When PtCu5Al2 (R-3m) is calculated with rev-vdW-DF2, the heat of formation is -0.26 eV/atom.
We ran r²SCAN on tetragonal Li$_{2}$SiWO$_{6}$ (P4/m, No. 83) (remark: doubtful) and found that its harmonic mean of the directional hole effective masses is 2.376 m_e.
We ran GGA-PBE on MgZnO2 (P4/mmm) (-1% uniaxial strain along [100]) and found that its theoretical band gap E$_{g}$ is 1.84 eV. Measurements on MgZnO2 (alloy, P63mc) find a band gap of 4.5 eV (film).
We ran PBE+D3 on trigonal Ga$_{2}$InAs$_{2}$Sb (P3m1, No. 156) (+2% (10-10) biaxial strain, out-of-plane dimension fixed) (remark: doubtful) and found that its mean density of states in a window of roughly ±0.2 eV centred on E$_{F}$ is 0.028 states/eV per atom.
When monoclinic MoTiGeSi$_{3}$ (C2, No. 5) is calculated with PET-MAD-S 1.6 (machine-learned potential), the cell volume per atom is 13.9 Å³/atom.
When trigonal PtNbCs$_{4}$F$_{12}$ (P-3m1, No. 164) is calculated with GGA-PBE, the D$_{calc}$ is 4.500 g cm⁻³, the nearest-neighbor distance averaged over all atoms is 2.235 Å, the lattice constant a is 6.402 Å, the cell parameter along the c axis is 10.89 Å and the average nearest-neighbor distance at the 6-coordinate Nb site is 1.942 Å.
We ran PW91 on cubic MnNiGeSn (F-43m, No. 216) (remark: doubtful: it includes the strain energy of another functional's geometry) and found that its heat of formation is 0.30 eV/atom.
When wurtzite aluminum arsenide is calculated with GFN1-xTB (tight binding), the Voigt–Reuss–Hill shear modulus is 27.43 GPa, the isotropic Young's modulus in the Voigt–Reuss–Hill (VRH) scheme is 72.45 GPa, the second-order elastic constant C$_{11}$ is 106.1 GPa, the second-order elastic constant C$_{12}$ is 54.32 GPa, the second-order elastic constant C$_{13}$ is 37.65 GPa and the second-order elastic constant C$_{33}$ is 134.2 GPa. When AlAs (F-43m) is measured, the shear modulus is 44 GPa and the Young's modulus is 116 GPa.
When a 2D slab of lead(II) iodide is calculated with r²SCAN, the ionisation energy is 6.69 eV.
When tetragonal PdSn$_{2}$ (I4/mmm, No. 139) (cell parameters taken from Bi$_{2}$Pd) is calculated with rev-vdW-DF2, the mean density of states in a window of roughly ±0.2 eV centred on E$_{F}$ is 0.512 states/eV per atom and the average band velocity magnitude at E$_{F}$ is 7.590 10⁵ m/s.
We ran HSE06@PBE on trigonal ordered Ge$_{0.25}$Si$_{0.75}$C (P3m1, No. 156) and found that its theoretical band gap E$_{g}$ is 2.89 eV.
We ran GGA-PBE on ZrGeSiO6 (P2) (remark: doubtful) and found that its harmonic mean of the directional hole effective masses is 2.689 m_e.
We ran r²SCAN on In2Al2SbAs3 (Pm) (remark: doubtful) and found that its harmonic mean of the directional hole effective masses is 0.169 m_e.
We ran LDA on trigonal copper aluminum telluride (P3m1, No. 156) (P = 2 GPa) and found that its theoretical band gap E$_{g}$ is 0.00 eV. As measured, CuAlTe2 (I-42d) at ambient pressure has a band gap of 2.06 eV.
We ran GGA-PBEsol on hexagonal Zn$_{2}$HgTe$_{3}$ (P6$_{3}$mc, No. 186) and found that its heat of formation is -0.29 eV/atom.
We ran LAK on RuAgCuIn (Pmmm) and found that its mean density of states in a window of roughly ±0.2 eV centred on E$_{F}$ is 0.704 states/eV per atom and its average band velocity magnitude at E$_{F}$ is 3.446 10⁵ m/s.